Simulation summary

[PET-OMat-S (machine-learned potential)] cubic vanadium carbide, -1% (001) biaxial strain: volume = 8.9 Å³ per atom [measured: unstrained VC (Fm-3m): volume 9.14 Å³/atom (diffraction)]
[r2SCAN+rVV10] Ti₄TaC₅ (#166), +1.5% (0001) biaxial strain: volume = 10.6 Å³ per atom
[DFT-PBEsol] AlIn₂PAs₂ (#44), applied [010]–[001] shear of +4.5%: calculated smallest direct gap = 0.517 eV
[HSE06@PBE] cadmium sulfide (#186), pressurized to 1.5 GPa: calculated band gap = 2.01 eV [measured: CdS (wurtzite, zincblende) at ambient pressure: band gap 2.42 eV (300 K, direct)]
[revPBE] mawbyite (H₂PbFe₂As₂O₁₀): largest spin moment on one atom = 3.788 μB
[rev-vdW-DF2] FeCl2 (R-3m): lowest optical phonon at the zone centre (negative if imaginary) = 148.0 cm⁻¹
[PBE+D3] cubic indium nitride, -4.5% (001) biaxial strain: volume = 15.2 Å³ per atom [measured: unstrained InN (P63mc): volume 15.39 Å³/atom (diffraction)]
[hybrid DFT (HSE06)] Ga5SbN4As2 (P3m1), on the lattice of Ga5AlN4As2: calculated band gap = 0.00 eV
[PET-MAD-S 1.6 (machine-learned potential)] tungsten disulfide, 2D slab, strained +3% along both in-plane axes: energy relative to the unstrained cell = 32.70 meV/atom, mean in-plane stress, positive in tension = 5.571 N/m
[DFT-PBE] hafnium nitride (#225), with the lattice vectors of TiN: density of states within about 0.2 eV of the Fermi level = 0.248 states/eV per atom, mean Fermi velocity = 12.67 10⁵ m/s, shear modulus (Hill average) = 254.9 GPa, Young's modulus (Hill average) = 663.3 GPa, elastic constant C11 = 1250 GPa, elastic constant C12 = 207.7 GPa [measured: unstrained HfN (NaCl type, Fm-3m): Young's modulus 464 GPa; unstrained HfN (cubic, Fm-3m): shear modulus 202 GPa]
[PBE+U] Cr2V3O9 (Cc): largest spin moment on one atom = 3.710 μB
[PBE+D3] In₂SeS, 2D slab, uniaxial strain of +4.8% parallel to the shortest primitive vector (remark: doubtful): ionization potential = 6.03 eV
[Stillinger-Weber (force field)] Zn₆S₅Se (#156), +1.5% (0001) biaxial strain: energy relative to the unstrained cell = 3.277 meV/atom, mean in-plane stress, positive in tension = 1.759 GPa
[SevenNet-l3i5 (machine-learned potential)] HfSe2, sheet: mean in-plane Young's modulus of the sheet = 53.07 N/m
[PET-OMAD-S (machine-learned potential)] Sn₂SSe, 2D slab: lowest optical phonon at the zone centre (negative if imaginary) = -56.39 cm⁻¹
[DFT-PBE] hcp cadmium: resistivity times mean free path, ρλ (in the basal plane) = 11.06 10⁻¹⁶ Ω m², resistivity times mean free path, ρλ (along c) = 10.16 10⁻¹⁶ Ω m²
[B3PW91] SnGeSi₆ (#160), +1.2% (0001) biaxial strain: calculated band gap = 1.07 eV
[DFT-PBE] Mn3CoSi4 (R3), -1% uniaxial strain along [0001]: mean transverse strain = 0.233 %
[DFT-PBEsol] CuAu₂LiSe₂ (#187): density = 10.53 g/cm³, mean distance to the nearest neighbour = 2.661 Å, lattice constant a = 4.540 Å, lattice constant c = 5.499 Å, mean distance from the Au site to its 14 nearest neighbours = 2.930 Å
[MACE-MPA-0 (machine-learned potential)] NiPtRh₆ (#187): elastic constant C44 = 72.43 GPa, Poisson's ratio (Hill average) = 0.327, longitudinal speed of sound in a polycrystal = 5.406 km/s, transverse speed of sound in a polycrystal = 2.742 km/s, elastic Debye temperature = 379.5 K
[DFT-PBEsol] BeAgAs (#194) (remark: doubtful): bulk modulus = 110 GPa
[PET-OMat-S (machine-learned potential)] PbCdTe2 (R3m) (remark: without LO-TO splitting): highest zone-center phonon frequency = 135 cm⁻¹
[DFT-PBEsol] SbFeO₃ (#161), -0.5% (0001) biaxial strain: lattice constant a = 5.532 Å, lattice constant c = 13.86 Å, density = 6.121 g/cm³, mean distance to the nearest neighbour = 1.952 Å, shortest distance from Fe to its first shell of neighbours = 1.917 Å, longest distance from Fe to its first shell of neighbours = 2.137 Å
[DFT-PBEsol] AlGaN₂ (#166): density = 5.849 g/cm³, mean distance to the nearest neighbour = 2.055 Å, lattice constant a = 2.925 Å, lattice constant c = 14.33 Å, mean distance from the Al site to its 6 nearest neighbours = 2.040 Å